First-principles data

Experimentally, LiBr (Fm-3m) has a volume of 20.81 Å³/atom (diffraction). According to r2SCAN+U+rVV10, rocksalt lithium bromide has a cell volume per atom of 20.1 Å^3/atom. At the PBE level, Ca3Ni13B2 (P6/mmm) shows a cell volume per atom of 13.0 Å^3/atom.